- monoclinic BeSnF4 (P21/m): r2SCAN+rVV10 formation energy -2.98 eV per atom
- perovskite CaCrO3: r2SCAN+U formation energy -2.64 eV per atom
- (Fe0.75Cr0.25)2O3 (R-3c), random solid solution: r2SCAN+U formation energy -1.86 eV per atom
- chalcopyrite CuAlS2: DFT (r2SCAN) formation energy -0.97 eV per atom
- PdCrO2 (R-3m): r2SCAN+U formation energy -1.67 eV per atom
- Ba3Sc2Cr2As2O5 (I4/mmm): DFT (r2SCAN) formation energy -2.50 eV per atom
- Zn0.867Sn0.133S (F-43m), random alloy: DFT (r2SCAN) (remark: The cell didn't keep the structure that is given, since its atoms moved up to 1.1 Å from their sites, so its values are those of a distorted form) formation energy -0.83 eV per atom
- orthorhombic TiNiP (Pnma): DFT (r2SCAN) formation energy -1.13 eV per atom
- La2SnZrO7 (Fd-3m), random solid solution: DFT (r2SCAN) formation energy -3.31 eV per atom
- Mn2CrO5 (P-1): DFT (r2SCAN) formation energy -2.14 eV per atom
- GdV0.5Ti0.5O3 (Pnma), random alloy: r2SCAN+U formation energy -3.40 eV per atom
- Al0.75Sc0.25B2 (P6/mmm), random solid solution: DFT (r2SCAN) formation energy -0.26 eV per atom
- rhombohedral ZrHSI (R3m): r2SCAN+rVV10 formation energy -1.21 eV per atom
- Cu0.254Ag0.746 (Fm-3m), random solid solution: DFT (r2SCAN) formation energy 0.08 eV per atom
- monoclinic MgMnSb2S4Br2 (C2/m): r2SCAN+rVV10 formation energy -0.92 eV per atom
- Mn7C3 (Pnma): DFT (r2SCAN) formation energy 0.01 eV per atom [experiment: formation enthalpy = -26.5 kcal/mol (298 K)]
- monoclinic InGa3O6 (Cm): DFT (r2SCAN) formation energy -1.93 eV per atom
- Ir0.75Rh0.25O2 (P42/mnm), random alloy: DFT (r2SCAN) formation energy -0.96 eV per atom
- kesterite Cu2ZnSnS4: DFT (r2SCAN) formation energy -0.57 eV per atom [experiment: formation enthalpy = -468 kJ/mol (at 298 K, by reaction calorimetry from simple sulphides)]
- (Bi0.625Fe0.375)2S3 (Pnma), random solid solution: r2SCAN+rVV10 (remark: The cell didn't keep the structure that is given, since its atoms moved up to 1.2 Å from their sites and it was strained by 20%, so its values are those of a distorted form) formation energy -0.36 eV per atom
- Al2.5Ir1.5C3 (R-3m), random solid solution: DFT (r2SCAN) (remark: The cell didn't keep the structure that is given, since its atoms lie 0.32 Å (rms) from their sites, so its values are those of a distorted form) formation energy 0.29 eV per atom
- (Gd0.625Y0.375)2WO6 (P212121), random solid solution: DFT (r2SCAN) formation energy -3.26 eV per atom
- CdSn(As0.9P0.1)2 (I-42d), random solid solution: r2SCAN+rVV10 formation energy -0.18 eV per atom
- (Sc0.25Lu0.75)2O3 (Ia-3), random solid solution: DFT (r2SCAN) formation energy -3.85 eV per atom
- Y2AlCrO6 (P21/c): r2SCAN+U formation energy -3.47 eV per atom
- W1.25Nb3.75Si3 (I4/mcm), random alloy: DFT (r2SCAN) formation energy -0.56 eV per atom
- orthorhombic Ba2SrGa (Cmcm): r2SCAN+rVV10 formation energy -0.24 eV per atom
- Ba5V1.25Cr3.75O14 (C2/m), random alloy: r2SCAN+U (remark: The cell didn't keep the structure that is given, since the atoms of one kind of site moved 0.09 Å together, so its values are those of a distorted form) formation energy -2.76 eV per atom
- LaHAt2 (P63/mmc): r2SCAN+rVV10 formation energy -1.32 eV per atom
- monoclinic Sb2AsSe (Cm): r2SCAN+rVV10 formation energy -0.01 eV per atom
- Ca2Ni0.75Co0.25WO6 (P21/c), random alloy: r2SCAN+U formation energy -2.63 eV per atom
- (Y0.25Bi0.75)2Ir2O7 (Fd-3m), random solid solution: DFT (r2SCAN) formation energy -1.42 eV per atom